{"compound": "orthorhombic ZnSnN₂", "space_group": "Pna2₁, #33", "system": "(110)-oriented surface", "method": "r²SCAN+rVV10", "work function [eV]": 5.13, "lab value": "ZnSnN2 (Pna21): work function 4.04 eV (film, (001) face, UPS)"}
{"compound": "BiGaTeO6", "space_group": "P312", "system": "(10-10) surface", "method": "r2SCAN", "surface energy [J/m2]": 0.93}
{"compound": "FeMoO4", "space_group": "P-1", "method": "HSE06", "theoretical band gap [eV]": 2.00}
{"compound": "SrFe4Sb12", "space_group": "Im-3", "method": "r²SCAN+DMFT at 600 K with no U on the anions and a fixed double counting, paramagnetic, from the conductivity under 0.5 eV", "plasma energy of the conductivity under 0.5 eV by DMFT [eV]": 2.16}
{"compound": "SbTeSe₃", "space_group": "P1̄, #2", "method": "r²SCAN+rVV10", "bulk modulus [GPa]": 18}
{"compound": "B2 LaZn", "method": "r2SCAN", "energy of formation [eV/atom]": -0.33, "lab value": "formation enthalpy -59.99 kJ/mol (powder, 298 K, solution calorimetry in liquid tin)"}
{"compound": "Sr₃WN₃", "space_group": "P6₃/m, #176", "method": "Meep, on r²SCAN", "wire-grid extinction ratio at 365 nm [dB]": 10.1, "wire-grid transmittance at 365 nm [%]": 72}
{"compound": "SbO(AsO₄)", "space_group": "P2₁2₁2₁, #19", "method": "r2SCAN", "bulk modulus [GPa]": 67}